{"compound": "Pd3As2Se2", "space_group": "C2/m", "system": "+1.8% shear strain between [010] and [001]", "method": "optB88-vdW", "density of states within about 0.4 eV of the Fermi level [states/eV per atom]": 0.381}
{"compound": "HfSi3O8", "space_group": "C2/m", "system": "on the lattice of GeSi3O8", "method": "HSE06@PBE", "calculated band gap [eV]": 5.73}
{"compound": "ordered AlAs0.75Sb0.25", "space_group": "Cm", "system": "+1.5% biaxial strain in the (010) plane", "method": "LDA", "remark": "doubtful", "mean electron effective mass [electron masses]": 0.34}
{"compound": "K2NiF4-type Sr2ZrO4", "method": "BLYP", "hole mass (harmonic mean over directions) [m_e]": 1.540}
{"compound": "rock-salt tantalum carbide", "space_group": "Fm-3m", "expt.": "shear modulus = 220 GPa (B1, 300 K), Young's modulus = 560 GPa, C11 = 595 GPa (B1, single crystal, ultrasonics), C12 = 150 GPa (B1, single crystal, neutron data), C44 = 153 GPa (B1, single crystal, ultrasonics), Poisson's ratio = 0.24 (experiment of Brown et al. 1966)", "method": "PET-MAD-S 1.6 (machine-learned potential)", "shear modulus (Hill average) [GPa]": 140.9, "Young's modulus (Hill average) [GPa]": 357.1, "elastic constant C11 [GPa]": 619.8, "elastic constant C12 [GPa]": 73.62, "elastic constant C44 [GPa]": 87.42, "Poisson's ratio (Hill average)": 0.267}
{"compound": "ordered Mg0.5Zn0.5O", "space_group": "Cm", "system": "+4.5% uniaxial strain along [001]", "method": "WC", "remark": "doubtful: it includes the strain energy of another functional's geometry", "energy relative to the unstrained cell [meV/atom]": 13.09}
{"compound": "h-BN", "space_group": "P63/mmc", "system": "started as P63/mmc", "expt.": "formation enthalpy = -252.5 kJ/mol, or -1.308 eV/atom (hexagonal, 298 K)", "method": "PET-OMat-S (machine-learned potential)", "remark": "doubtful: it includes the strain energy of another functional's geometry", "formation energy [eV per atom]": -1.31}
{"compound": "VMoTe2", "space_group": "P-3m1", "system": "on the lattice of VMoSe2", "method": "PBE", "remark": "doubtful", "density of states within about 0.2 eV of the Fermi level [states/eV per atom]": 0.663, "mean Fermi velocity [10⁵ m/s]": 4.342}
{"compound": "TaVSe5", "space_group": "I4mm", "method": "PBE", "density of states within about 0.2 eV of the Fermi level [states/eV per atom]": 0.629, "spin polarisation near the Fermi level [%]": 13.16}
{"compound": "PbSi2", "space_group": "C2/m", "system": "+1.6% biaxial strain in the (001) plane", "method": "PET-OMat-S (machine-learned potential)", "energy relative to the unstrained cell [meV/atom]": 4.119, "mean in-plane stress, positive in tension [GPa]": 1.540}
{"compound": "W2MoO9", "space_group": "Cmmm", "method": "r2SCAN", "remark": "doubtful", "mean electron effective mass [electron masses]": 0.26}
{"compound": "Hf4CoIr3Sb4", "space_group": "P-43m", "method": "PBEsol", "mean electron effective mass [electron masses]": 1.79}
{"compound": "indium monosulfide", "space_group": "I4/mcm", "expt.": "InS (Pnnm): density = 5.18 g/cm³", "method": "LDA", "density [g/cm³]": 5.251, "mean distance to the nearest neighbour [Å]": 2.664, "lattice constant a [Å]": 7.573, "lattice constant c [Å]": 6.479, "mean distance from the In site to its first shell of neighbours [Å]": 3.188}
{"compound": "FeCoNi", "space_group": "I4mm", "expt.": "Fe0.333Co0.333Ni0.333 (alloy, Fm-3m): saturation moment per atom = 1.702 μB (5 K, SQUID magnetometry)", "method": "WC", "net magnetic moment [μB per atom]": 1.58}
{"compound": "Sr2Cu2SiGe", "space_group": "Pmm2", "method": "PBEsol", "density of states within about 0.2 eV of the Fermi level [states/eV per atom]": 0.584}
{"compound": "Sn2WMoS8", "space_group": "Pmm2", "system": "-1.5% biaxial strain in the (100) plane", "method": "rVV10", "longest distance from Sn to its first shell of neighbours [Å]": 2.798, "strain normal to the (100) plane [%]": 0.662}